At the r2SCAN level, Mg₂Ni₅B₄ (space group C2/m, monoclinic) shows a volume of 10.4 A^3/atom.
Measurements on SrZn2Sb2 (P-3m1) find a volume of 27.06 Å³/atom (diffraction). At the r2SCAN level, SrZn2Sb2 (space group I4/mmm) shows a volume of 26.3 A^3/atom.
At the r2SCAN+rVV10 level, CuInCl₄ (space group P4̄2c, tetragonal) shows a volume of 25.1 A^3/atom.
According to r2SCAN+U, Fe9Ga7O24 (space group P1) has a volume of 10.5 A^3/atom.
According to r2SCAN+rVV10, Sc₂NiAs (space group Amm2, orthorhombic) has a volume of 17.5 A^3/atom.
According to r2SCAN, YZr₃N₄ (space group R3̄m, rhombohedral) has a volume of 12.6 A^3/atom.
At the r2SCAN level, La₆FePb₂ (space group Fm3̄m, cubic) shows a volume of 31.6 A^3/atom.
At the r2SCAN level, Ba₃ZnO (space group Pm3̄m, cubic) shows a volume of 32.6 A^3/atom.